Computed values

monoclinic RhBi2 [C2/m] by r²SCAN+rVV10 → mean atomic volume 27.3 Å3/atom; vs lab value: RhBi2 (P21/c): volume 24.14 Å³/atom (diffraction)
Sr2CrSbO6 [R-3] by r²SCAN → volumetric mass density 6.04 g cm⁻³, cohesive energy 5.23 eV per atom
Hg2SCN [P-1] by r²SCAN+D4 → total magnetic moment per atom 0.00 μB/atom
rhombohedral TlLaSe2 [R-3m], start: r²SCAN by G0W0 from r²SCAN → lowest direct r2SCAN+G0W0 bandgap 2.95 eV, minimum direct gap minus fundamental gap from G0W0 on top of r2SCAN 0.54 eV